[r²SCAN] TiTaVSi₆ in P2, -1% biaxial strain in the (001) plane: volume = 13.4 Å³ per atom
[GGA-PBEsol] Mg4SSe3 in Pm, -1.2% uniaxial strain along [001]: volume = 25.1 Å³ per atom
[GGA-PBEsol] 4H-Ge in P63/mmc: volume = 22.8 Å³ per atom [expt.: Ge (Fd-3m): volume = 22.64 Å³/atom (298 K, diffraction)]
[Stillinger-Weber (force field)] Cd₂Zn₈S₈TeSe in Pm, -0.75% uniaxial strain along [100]: volume = 21.9 Å³ per atom